DFT results

| Formula | Symmetry | System | Theory | Remark | ΔEf [eV per atom] | experiment |
|---|---|---|---|---|---|---|
| LaNbO4 (lanthanum niobate) | #65 | - | PBEsol | - | -2.9 | - |
| PtCoPAs | #25 | - | r²SCAN | - | -0.2 | - |
| Be3InPBi2 | P-6m2 | - | LAK | doubtful: it includes the strain energy of another functional's geometry | 0.3 | - |
| TiSnO2 | #174 | - | PBE | - | -1.7 | - |
| Ti2PdMnO6 | #146 | - | PBE | doubtful: it includes the strain energy of another functional's geometry | -2.2 | - |
| Sn2NbSc | #31 | - | PBE | - | -0.2 | - |
| Cd8STe7 | Pmmm | - | optB88-vdW | - | -0.3 | - |
| CoPdSi | F-43m | - | PBE | - | -0.4 | - |
| PbSn2Si | #25 | - | PW91 | - | 0.2 | - |
| Zr3S2Se2Te2 | #12 | - | LDA | - | -1.3 | - |
| SbGaNAs | #156 | - | PBEsol | - | 0.3 | - |
| W4Se5Te3 | #156 | - | LDA | doubtful: it includes the strain energy of another functional's geometry | -0.4 | - |
| GaAl3Se6 | #146 | - | r²SCAN | doubtful: it includes the strain energy of another functional's geometry | -0.8 | - |
| NaK5Se3 | #189 | - | MS2 | doubtful: it includes the strain energy of another functional's geometry | -1.0 | - |
| gamma-Si3N4 | Fd-3m | - | PBE+D3 | doubtful: it includes the strain energy of another functional's geometry | -1.1 | formation enthalpy = -776 kJ/mol (powder, oxide melt drop solution calorimetry) |
| Au3Be4In | #146 | - | MACE-MPA-0 (machine-learned potential) | - | 0.0 | - |
| In2PAs | #6 | ordered Pm structure with 56% unlike-atom pairs | TPSS | doubtful: it includes the strain energy of another functional's geometry | -0.2 | - |
| TaBiSn2O6 | #25 | - | PBE | doubtful: it includes the strain energy of another functional's geometry | -1.7 | - |
| TiYO3 | #194 | - | PBE | - | -3.2 | - |
| HfSi5Ge6 | P3m1 | - | PET-MAD-S 1.6 (machine-learned potential) | - | 0.1 | - |
| Al2Zr5C3 | #166 | - | PET-OMAD-S (machine-learned potential) | - | -0.8 | - |
| Ga5SbN4As2 | #156 | - | PET-MAD-S 1.6 (machine-learned potential) | - | -0.2 | - |
| Ni2HfSb | #194 | - | PBEsol | - | -0.6 | - |
| Al2InSc3N6 | #5 | - | WC | doubtful: it includes the strain energy of another functional's geometry | -1.3 | - |